{"compound": "monoclinic ZrO2", "space_group": "P21/c", "system": "+1.5% biaxial strain in the (001) plane", "method": "HSE06@PBE", "theoretical smallest direct gap [eV]": 5.520, "measured": "unstrained ZrO2 (monoclinic, P21/c): smallest direct gap 5.3 eV (electron energy loss spectroscopy)"}
{"compound": "Zn2SiGeAs4", "space_group": "Pc", "method": "B3LYP", "theoretical smallest direct gap [eV]": 1.858}
{"compound": "WMoSe4", "system": "sheet", "method": "HSE06@PBE", "theoretical smallest direct gap [eV]": 2.106}
{"compound": "CdSn2O3", "space_group": "C2/m", "system": "+2.4% uniaxial strain along [010]", "method": "HSEsol", "theoretical smallest direct gap [eV]": 2.425}
{"compound": "B3NPAs", "space_group": "P3m1", "method": "HSEsol", "theoretical smallest direct gap [eV]": 1.109}
{"compound": "Y2Sc3InN6", "space_group": "Cm", "system": "-1.2% biaxial strain in the (001) plane", "method": "PBE", "theoretical smallest direct gap [eV]": 0.593}
{"compound": "SnGeSi2O8", "space_group": "P3", "system": "at 6 GPa", "method": "PBEsol+D3(BJ)", "theoretical smallest direct gap [eV]": 3.248}
{"compound": "HfGeO4", "space_group": "Cmmm", "method": "PBE", "theoretical smallest direct gap [eV]": 1.434}
{"compound": "mercury zinc sulfide (Hg4ZnS5)", "space_group": "R3m", "method": "r2SCAN+rVV10", "remark": "doubtful: the gap is so narrow that the bands may be crossed or inverted", "theoretical smallest direct gap [eV]": 0.072}
{"compound": "cadmium tin sulfide (CdSn5S6)", "space_group": "Pm", "system": "biaxial ε∥ = +0.75%, (010) plane", "method": "LDA", "theoretical smallest direct gap [eV]": 0.740}
{"compound": "Ge2Bi2Te5", "space_group": "Cm", "system": "-0.8% biaxial strain in the (001) plane", "method": "PBEsol", "remark": "doubtful: the k-points may have missed a band edge, or a crossing of bands", "theoretical smallest direct gap [eV]": 0.322}
{"compound": "rubidium bismuth oxide (RbBiO2)", "space_group": "R-3m", "method": "r2SCAN+SOC", "theoretical smallest direct gap [eV]": 1.653}